Computed values

MnSnSe3 in No. 146, -1% uniaxial strain along [0001] by MACE-MPA-0 (machine-learned potential) => volume 24.7 Å³ per atom
PdFe3 in No. 225 by EAM (force field) => volume 12.3 Å³ per atom; vs experiment: PdFe3 (Pm-3m): volume = 13.91 Å³/atom (diffraction)
Al2PSb in No. 115 by PET-MAD-S 1.6 (machine-learned potential) => volume 24.7 Å³ per atom
In3Al3PAs5 in P3m1, +3% biaxial strain in the (0001) plane by PET-OMAD-S (machine-learned potential) => volume 26.1 Å³ per atom
PbHgS2 in No. 38 by rev-vdW-DF2 => volume 24.7 Å³ per atom
ZrWC in No. 156, -1.5% biaxial strain in the (11-20) plane by CHGNet 0.3.0 (machine-learned potential) => volume 14.3 Å³ per atom
Ni3Ag3Sn2 in Pm, +1% biaxial strain in the (001) plane by LDA => volume 15.1 Å³ per atom
orthorhombic BaCl2 in Pnma, -0.75% biaxial strain in the (100) plane by PBEsol => volume 28.2 Å³ per atom; vs experiment: unstrained BaCl2 (Pnma): volume = 29.24 Å³/atom (diffraction)
BaSrTi2O6 (BST50) in No. 44 by PBE => volume 12.9 Å³ per atom
GaIn3N4 in No. 156 by LDA => volume 14.0 Å³ per atom
IrAuRuAl in Pmmm, at 9 GPa by PET-OMat-S (machine-learned potential) => volume 14.3 Å³ per atom
rock-salt GeSe in Fm-3m by r2SCAN => volume 22.1 Å³ per atom; vs experiment: GeSe (Pnma): volume = 22.57 Å³/atom (diffraction)
TiPdSi2 in No. 26, -0.5% biaxial strain in the (100) plane by PBEsol => volume 14.5 Å³ per atom
PdNi in No. 187, +1.5% biaxial strain in the (10-10) plane by AM05 => volume 12.9 Å³ per atom
Co2PtPd in No. 47 by SevenNet-0 (machine-learned potential) => volume 13.5 Å³ per atom
Fe2CoPd in No. 187 by SevenNet-0 (machine-learned potential) => volume 13.3 Å³ per atom